Ir4ZnB3 (Pmmm): calculated and measured properties

Volume: calculated: r2SCAN 11.49 Å³/atom; PBE 11.7 Å³/atom | expt.: 11.44 Å³/atom (diffraction)